[rVV10] monoclinic As2 Cl2 Sn1 V1 (P2/m), 1.5 GPa: lattice parameter along the a axis = 5.555 Å, unit cell dimension b = 3.263 Å, unit cell dimension c = 7.751 Å, density = 4.886 g cm⁻³, mean distance to the closest neighbouring atom = 2.468 Å, shortest As–X distance (X in the first shell) = 2.428 Å
[DFT-PBE] rhombohedral As2 I1 P1 (R-3m), 4.5 GPa: lattice parameter along the a axis = 3.998 Å, unit cell dimension c = 18.89 Å, density = 5.861 g cm⁻³, mean distance to the closest neighbouring atom = 2.688 Å, average distance from the As site to its 3 nearest neighbors = 2.554 Å
[DFT-r2SCAN] Mg2GeO4 (P-3m1), +0.8% uniaxial strain along [11-20]: lattice parameter along the a axis = 5.980 Å, unit cell dimension c = 4.936 Å, density = 4.002 g cm⁻³, mean distance to the closest neighbouring atom = 1.849 Å, shortest O–X distance (X in the first shell) = 1.736 Å, largest O–ligand distance in the first coordination shell = 1.783 Å; vs experiment: unstrained Mg2GeO4 (orthorhombic, Pnma): density = 4.02 g/cm³
[PBE+D3(BJ)] orthorhombic vanadium trifluoride oxide (Pnc2): lattice parameter along the a axis = 4.879 Å, unit cell dimension b = 4.924 Å, unit cell dimension c = 11.49 Å, density = 2.982 g cm⁻³, mean distance to the closest neighbouring atom = 1.777 Å, shortest F–X distance (X in the first shell) = 1.721 Å; vs experiment: VOF3 (phase not stated): density = 2.459 g/cm³ (293 K, pycnometry)
[DFT-PBEsol] hexagonal Co1 Si1 Ti1 (P-62m), uniaxial strain ∥ [1-100]: -1%: lattice parameter along the a axis = 5.914 Å, unit cell dimension c = 3.695 Å, density = 5.968 g cm⁻³, mean distance to the closest neighbouring atom = 2.381 Å, shortest Si–X distance (X in the first shell) = 2.288 Å, largest Si–ligand distance in the first coordination shell = 2.593 Å
[DFT-PBEsol] orthorhombic Mo6 W1 (Fmmm), +2.25% (001) biaxial strain: lattice parameter along the a axis = 3.203 Å, unit cell dimension b = 4.533 Å, unit cell dimension c = 30.44 Å, density = 11.41 g cm⁻³, mean distance to the closest neighbouring atom = 2.699 Å, shortest Mo–X distance (X in the first shell) = 2.695 Å
[DFT-PBEsol] monoclinic Al1 Ga2 N4 Y1 (Pm), uniaxial strain ∥ [100]: +0.8%: lattice parameter along the a axis = 5.240 Å, unit cell dimension b = 3.299 Å, unit cell dimension c = 5.835 Å, density = 5.127 g cm⁻³, mean distance to the closest neighbouring atom = 1.944 Å, shortest N–X distance (X in the first shell) = 1.840 Å
[DFT-r2SCAN] orthorhombic aluminum(III) oxide (Pna2₁): lattice parameter along the a axis = 4.833 Å, unit cell dimension b = 8.307 Å, unit cell dimension c = 8.932 Å, density = 3.777 g cm⁻³, mean distance to the closest neighbouring atom = 1.797 Å, shortest Al–X distance (X in the first shell) = 1.741 Å; vs experiment: a = 4.844, b = 8.33, c = 8.955 Å (diffraction, on the paper's own axes), density = 3.72 g/cm³ (κ)